Formula; Space group; System; experimental value; Functional; Result
Si2CN4(100) slab; Aea2; 8.3 Å thick film; -; DFT (PBEsol); "average nearest-neighbor distance 1.478 angstrom; film thickness measured between the outermost atomic centers 6.791 angstrom; shortest interatomic distance d_min 1.199 angstrom"
Sn2PbSi; Pmm2; -; -; DFT (PBEsol); density of states N(E) averaged over approximately EF ± 0.4 eV 0.139 states/eV per atom
PtMoSe3Te; P3m1; Bi dopant on a Te site, 1/4 substitution; -; rev-vdW-DF2; ΔE_sub 0.98 eV
WSTe; Cm; -; -; r2SCAN+rVV10; calculated band gap 0.98 eV
Ta3Nb2(001) slab; C2/m; 10.3 Å thick film; -; DFT-LDA; work function φ 3.97 eV
GeSiN2O; Cm; -; -; DFT (PBEsol); "unit cell dimension a 5.649 angstrom; lattice parameter b 9.142 angstrom; c-axis lattice parameter 5.007 angstrom; crystal density 3.718 g/cm^3; average nearest-neighbor distance 1.721 angstrom; conventional-cell β 90.51 degrees"
NaTaN2(11-20) slab; R-3m; 4.7 Å thick film; -; HSE06@PBE; E_vac − E_CBM 2.59 eV
europium monoxide(001) slab; Fm-3m; 5.1 Å thick film; EuO (Fm-3m): work function = 2 eV; DFT-LDA; work function φ 1.78 eV
alpha-quartz silica(0001) slab; -; 9.1 Å thick film; bulk SiO2 (P42/mnm): optical gap = 8.75 eV (single crystal, 290 K, optical absorption threshold); DFT (PBE); calculated minimum direct band gap 3.796 eV
YScAl2O6; R3; Hg dopant on a Sc site, 1/4 substitution; -; DFT-LDA; "calculated maximum gap around the Fermi energy 3.501 eV; calculated ε(lowest unoccupied) − ε(highest occupied) 0.000 eV"
Be3Zn3S4Se2; Cm; (010) surface, 16.8 Å film; -; SevenNet-0 (machine-learned potential); γ_surf 0.38 J/m2
TiNiSi2; -; (001)-oriented film, thickness: approx. 10 Å, indexing: ordered cell, substitution: Zr for outermost Ti; -; DFT (PBEsol); calculated band gap 0.00 eV